Simulation summary

| Compound | Space group | System | Method | Remark | Result | measured |
|---|---|---|---|---|---|---|
| the reaction Ru(dmbd)(CO)* → Ru(dmbd)* + CO* on Ru/Si-terminated CsCl-type RuSi(110) | - | dmbd: 2,3-dimethylbutadiene | rev-vdW-DF2 | - | Ru–C distance in the transition state, breaking bond 2.58 Å; ν_imag of the transition state (magnitude, slab frozen) 110 1/cm; total net Bader charge of the adsorbed species in the TS geometry -0.24 e; ZPE correction to the forward barrier -0.02 eV | - |
| the reaction cyclo[CH(SiI)CHCHCHCH]* → cyclo[CH(Si)CHCHCHCH]* + I* on Si-terminated PtSi(011) (axes b < a < c) | - | - | RPBE//rev-vdW-DF2 | the saddle has no imaginary mode on a rigid slab | barrier height from the adsorbed reactant to the transition state 0.46 eV | - |
| bare W(110) surface | - | C atom (in CH3Al; bonded to 3 H and Al) of reacted AlMe3 (split into CH3Al (on W) and 2 × CH3 (on W)), 0.88 nm⁻² coverage | r²SCAN ΔSCF on r²SCAN+rVV10 geometries | not checked against measurements; other products may be lower | chemical shift of the carbon 1s binding energy relative to carbon bound to 3 H and Al in vapour-phase trimethylaluminium, after adding the work function that the surface has before adsorption -1.12 eV; initial-state part of the C 1s shift (relative to C bonded to 3 H and Al in gaseous AlMe3, after adding the adsorbate-free surface's work function) 1.00 eV; final-state (screening) part of the C 1s shift (relative to C bonded to 3 H and Al in gaseous AlMe3, after adding the adsorbate-free surface's work function) -2.12 eV | - |
| InP | - | P vacancy (VP), ground-state configuration in each charge state | hybrid DFT (HSE06) | - | V_rel (q = +3, E_F = VBM) 29.1 Å^3; relaxation volume at charge +3, Fermi level at the bottom of the conduction band 71.7 Å^3; dΔE_f/dε for (001) in-plane biaxial strain (positive in tension), q = +3, ε_F = 0 at the VBM -117 meV/%; formation energy change per unit tensile strain under [110] uniaxial stress, q = +3, E_F at the valence band maximum -58 meV/% | - |
| MnP-type PdSi | Pnma | - | DFT (r2SCAN) | - | unit-cell parameter a 5.5839 Å; lattice parameter b 3.4474 Å; unit cell dimension c 6.1344 Å | a = 5.599, b = 3.381, c = 6.133 Å (diffraction, on the paper's own axes) |
| a free-standing (110) film of 12 cation layers cut from monoclinic (P21/c) ZrO2 | - | bare | r²SCAN+rVV10 | not checked against measurements | out-of-plane distance between metal-ion layers 1 and 2, numbered from each free surface and averaged over the two 1.273 Å; out-of-plane distance between metal-ion layers 2 and 3, numbered from each free surface and averaged over the two 2.271 Å; out-of-plane distance between metal-ion layers 3 and 4, numbered from each free surface and averaged over the two 1.452 Å; out-of-plane distance between metal-ion layers 4 and 5, numbered from each free surface and averaged over the two 2.156 Å; out-of-plane distance between metal-ion layers 5 and 6, numbered from each free surface and averaged over the two 1.500 Å; out-of-plane distance between metal-ion layers 6 and 7, numbered from each free surface and averaged over the two 2.136 Å | - |
| amorphous indium gallium zinc oxide with an atomic ratio of In:Ga:Zn = 1:4:1 | - | Ga atom (bonded to 5 O; 3.04 Å from the defect) at an O vacancy holding two H (charge 0; as two H on metals; the missing O was bonded to 1 In and 2 Ga; nearest metals Ga at 2.1 Å, Ga at 2.4 Å, In at 2.5 Å, Ga at 2.9 Å and Ga at 3.3 Å) | LAK on r²SCAN geometries | such values missed their lab check; a learned potential made the glass | quadrupole interaction constant C_Q of the ⁷¹Ga nucleus -21.1 MHz | - |
| tBuOH adsorbed on β-Si3N4(0001) with 6.0 NH2 and 6.0 NH per nm² | - | not dissociated, surface concentration 0.67E14 cm-2 | ωB97M-V//r²SCAN+rVV10 | not checked against measurements | adsorption energy, negative when adsorption is favourable -0.63 eV | - |